CdHg₃Zn₃Te₇ (#160), neutral Hg_Zn (site 3 of 3), 42 atoms per supercell by HSE06 -> calculated widest gap near the Fermi level 0.693 eV, calculated gap between filled and empty levels 0.693 eV
MgInAlSe₄ (#82), Ge_Al, sublattice concentration 1/8 by HSE06 -> calculated widest gap near the Fermi level 1.749 eV, calculated gap between filled and empty levels 0.652 eV, net spin moment of the cell 1 μB, largest spin moment on one atom 0.152 μB
KNaMg₂P₂ (#99), neutral Mgᵢ, 24 atoms per supercell by LDA -> calculated widest gap near the Fermi level 0.632 eV, calculated gap between filled and empty levels 0.000 eV
WMoS₂Se₂ (#156) by HSE06+D3(BJ) -> calculated widest gap near the Fermi level 1.135 eV, calculated gap between filled and empty levels 1.135 eV; vs experimental value: WMoS2Se2 (alloy, P63/mmc): optical gap = 1.74 eV (nanostructure, UV-Vis absorbance)
chalcopyrite magnesium silicon phosphide by WC -> calculated widest gap near the Fermi level 1.209 eV, calculated gap between filled and empty levels 1.209 eV; vs experimental value: band gap = 2.03 eV (chalcopyrite, 298 K, pseudodirect, E perpendicular to c, photoconductivity)
Ba₂AlTaO₆ (barium aluminum tantalate) (#166), Cd_Al (site 1 of 2), sublattice concentration 1/4 by HSE06 -> calculated widest gap near the Fermi level 4.273 eV, calculated gap between filled and empty levels 0.000 eV, net spin moment of the cell 1 μB, largest spin moment on one atom 0.283 μB
CaGa₄O₇ (#15) by GW (G0W0 from r²SCAN) -> calculated widest gap near the Fermi level 4.995 eV, calculated gap between filled and empty levels 4.995 eV
SrAg₂SeTe (#156), neutral Va_Sr, 30 atoms per supercell by LDA -> calculated widest gap near the Fermi level 0.377 eV, calculated gap between filled and empty levels 0.000 eV
CaSnO3 (Pnma) by HSE06 -> calculated widest gap near the Fermi level 4.186 eV, calculated gap between filled and empty levels 4.186 eV; vs experimental value: band gap = 4.4 eV (powder, diffuse reflectance)
InSiTe₃ (#162) by rev-vdW-DF2 -> calculated widest gap near the Fermi level 0.211 eV, calculated gap between filled and empty levels 0.211 eV
ScAlN2 (Pm) by HSE06 -> calculated widest gap near the Fermi level 1.869 eV, calculated gap between filled and empty levels 1.869 eV
CsCuBi2S4 (Cmcm) by DD-RSH-CAM -> calculated widest gap near the Fermi level 1.281 eV, calculated gap between filled and empty levels 1.281 eV
MgCu₂SiS₃Se (#8), O_S (site 1 of 2), sublattice concentration 1/15 by HSE06 -> calculated widest gap near the Fermi level 2.677 eV, calculated gap between filled and empty levels 2.677 eV
δ-GaSe (P63mc) by LDA -> calculated widest gap near the Fermi level 0.756 eV, calculated gap between filled and empty levels 0.756 eV; vs experimental value: GaSe (P63mc): band gap = 2.3 eV (film, 3 layers, 77 K, scanning tunnelling spectroscopy)
Ca2MnSbO6 (P21/m), Co substituting for Mn, 1 in 4 by r²SCAN-L (remark: not the ground state) -> calculated widest gap near the Fermi level 0.242 eV, calculated gap between filled and empty levels 0.000 eV
TlCuMnSe₂ (#119), Bi_Mn, sublattice concentration 1/5 by GAM (remark: not the ground state) -> calculated widest gap near the Fermi level 0.450 eV, calculated gap between filled and empty levels 0.450 eV
ferroelectric LiNbO3 (R3c), Al substituting for Li, 1 in 8 by r2SCAN -> calculated widest gap near the Fermi level 3.521 eV, calculated gap between filled and empty levels 0.000 eV; vs experimental value: undoped LiNbO3 (R3c): band gap = 4.0 eV (approximate)
InAl₅P₂Sb₄ (#1) by HSE06 -> calculated widest gap near the Fermi level 1.024 eV, calculated gap between filled and empty levels 1.024 eV
15R-SiC (R3m) by r²SCAN+rVV10 -> calculated widest gap near the Fermi level 2.299 eV, calculated gap between filled and empty levels 2.299 eV; vs experimental value: band gap = 3.0 eV (15R, indirect)
Cs₂Al₂P₂O₉ (#2) by PBEsol -> calculated widest gap near the Fermi level 4.988 eV, calculated gap between filled and empty levels 4.988 eV
K₂Li₄AsSb (#25), Si_Sb, sublattice concentration 1/4 by DD-PBE0 (remark: doubtful) -> calculated widest gap near the Fermi level 0.851 eV
Fr₄IrO₄ (#12), neutral Va_O, 36 atoms per supercell by HISS (remark: not the ground state; doubtful) -> calculated widest gap near the Fermi level 1.611 eV
ordered AlP₀.₄Sb₀.₆ (#44), neutral Hᵢ, 30 atoms per supercell by r²SCAN+D4 -> calculated widest gap near the Fermi level 0.514 eV, calculated gap between filled and empty levels 0.000 eV
Ruddlesden-Popper Ba2ZrO4 (I4/mmm), Sr substituting for Ba, 1 in 10 by HSE12 -> calculated widest gap near the Fermi level 5.118 eV, calculated gap between filled and empty levels 5.118 eV
NaScPb₂O₆ (#146), In_Pb (site 1 of 2), sublattice concentration 1/6 by TASK -> calculated widest gap near the Fermi level 1.453 eV, calculated gap between filled and empty levels 0.000 eV
tetragonal red lead, Zr_Pb (6-fold site), sublattice concentration 1/12 by HSE06 -> calculated widest gap near the Fermi level 2.296 eV, calculated gap between filled and empty levels 2.296 eV; vs experimental value: Pb3O4 (P42/mbc): band gap = 2.1 eV (n-type)
Eu2SiS4 (P21/m), neutral Si-on-S antisite (site 1 of 3), 28-atom cell by HSEsol -> calculated widest gap near the Fermi level 0.471 eV, calculated gap between filled and empty levels 0.457 eV, net spin moment of the cell 54 μB, largest spin moment on one atom 6.703 μB
Ag₂W₂O₇ (silver ditungstate) (#2), Co_Ag (site 1 of 2), sublattice concentration 1/8 by HSE06 (remark: doubtful: the moment doesn't fit the electron count, so bands are partly filled on this k-mesh) -> calculated widest gap near the Fermi level 2.582 eV, calculated gap between filled and empty levels 0.000 eV, net spin moment of the cell 3 μB, largest spin moment on one atom 2.623 μB
CaPdO₃ (#182) by DD-r²SCANH -> calculated widest gap near the Fermi level 3.718 eV, calculated gap between filled and empty levels 3.718 eV
ordered PbSe₀.₃₇₅Te₀.₆₂₅ (#25), neutral Va_Pb (site 2 of 6), 32 atoms per supercell by HSE06 -> calculated widest gap near the Fermi level 0.933 eV, calculated gap between filled and empty levels 0.000 eV
MgTe (R-3m), neutral F interstitial, 28-atom cell by HSE06+D3(BJ) (remark: doubtful: the moment doesn't fit the electron count, so bands are partly filled on this k-mesh) -> calculated widest gap near the Fermi level 2.719 eV, calculated gap between filled and empty levels 0.000 eV, net spin moment of the cell 0.750 μB, largest spin moment on one atom 0.105 μB; vs experimental value: undoped MgTe (phase not stated): band gap = 3.5 eV (approximate)
Cd₅Zn₃S₆Te₂ (#160) by HSE06 -> calculated widest gap near the Fermi level 0.397 eV, calculated gap between filled and empty levels 0.397 eV